DFT results

hexagonal In3Cu2La [P6/mmm, #191] by hybrid DFT (HSE06) → theoretical band gap 0.00 eV
SnReS3Se [P3m1] by vdW-DF2 → theoretical band gap 0.00 eV
triclinic V2Zn3O8 [P-1, #2], at 10 GPa by GLLB-SC → theoretical band gap 3.61 eV; vs experimental value: V2Zn3O8 (Cmce) at ambient pressure: band gap = 2.96 eV (powder, UV-vis absorption edge with integrating sphere)
rhombohedral TiCaLa2O6 [R-3, #148] by hybrid DFT (HSE06) → theoretical band gap 4.96 eV
tetragonal ordered Cs0.25K0.25Rb0.5LiTe [I4mm, #107], (001)-plane biaxial strain: +0.75% by hybrid DFT (HSE06) → theoretical band gap 3.08 eV
NaAu [Fm-3m] by LC-ωPBE → theoretical band gap 4.49 eV
tetragonal SnInZn [P4/nmm, #129] by DFT (PBEsol) → theoretical band gap 0.00 eV
orthorhombic VTaHf2C4 [Cmmm, #65], cell parameters taken from Hf2TaNbC4 by DFT (PBEsol) → theoretical band gap 0.00 eV
monoclinic NiLa [P21/m, #11] by hybrid DFT (HSE06) → theoretical band gap 0.00 eV; vs experimental value: NiLa (Cmcm): band gap = 0 eV (a metal, no gap)
triclinic YLaO4 [P1, #1], (010)-plane biaxial strain: +3% by PBEsol0 → theoretical band gap 5.06 eV
tetragonal AuNb [P4/mmm, #123] by hybrid DFT (HSE06) → theoretical band gap 0.00 eV
tetragonal WFr2OCl5 [I4mm, #107], at 8 GPa by TASK → theoretical band gap 0.00 eV
cubic FeEu2H6 [Fm-3m, #225] by PBEsol+SOC → theoretical band gap 0.00 eV
Ca3Al3Si2NbO14 [P321] by hybrid DFT (HSE06) → theoretical band gap 5.60 eV
monoclinic PNO [Cc, #9], biaxially strained by +3% in the (001) plane, cell otherwise fixed by vdW-DF3-opt2 → theoretical band gap 4.99 eV
tetragonal Pt5TiP [P4/mmm, #123], +0.75% [110]/[001] shear strain by r²SCAN+rVV10 → theoretical band gap 0.00 eV
MgIn2S4 [P-42m] by QSGW → theoretical band gap 3.59 eV
hexagonal Nb4SiC2P [P-6m2, #187] by DFT (PBEsol) → theoretical band gap 0.00 eV
monoclinic VRbBr6 [C2/m, #12] by DFT (PBEsol) → theoretical band gap 0.17 eV
Rb2MgZnSTe2 [Cm], on the lattice of K2MgZnSTe2 by DSH+SOC → theoretical band gap 3.77 eV
Ga2AlBAs4 [P-42m] by HSEsol → theoretical band gap 1.16 eV
cubic MoLaRa2O6 [Fm-3m, #225], (001)-plane biaxial strain: -1.5% by SCAN+rVV10 → theoretical band gap 0.00 eV
CoSi [Pnma], -1.2% biaxial strain in the (001) plane by optB88-vdW → theoretical band gap 0.00 eV
orthorhombic ordered Rb0.6Li0.4I [Immm, #71] by MGGAC → theoretical band gap 5.27 eV
monoclinic CdZnBa [C2/m, #12], cell parameters taken from BaZnIn by hybrid DFT (HSE06) → theoretical band gap 0.00 eV
tetragonal Au2RhHf [P4/mmm, #123] by hybrid DFT (HSE06) → theoretical band gap 0.00 eV
Si4Se5SO2 [C2] by hybrid DFT (HSE06) → theoretical band gap 3.54 eV
SnGe5N8 [F-43m], +0.8% biaxial strain in the (001) plane by DFT (r2SCAN) → theoretical band gap 2.07 eV
orthorhombic ordered Sn0.5Ge0.5Se2 [Cmmm, #65] by hybrid DFT (HSE06) → theoretical band gap 0.00 eV
cubic Co4TiSc [F-43m, #216] by DFT (r2SCAN) → theoretical band gap 0.00 eV
tetragonal Pt2Ta [I4/mmm, #139] by WC → theoretical band gap 0.00 eV
monoclinic Pb2Li2Se3 [C2/m, #12] by BLYP → theoretical band gap 1.04 eV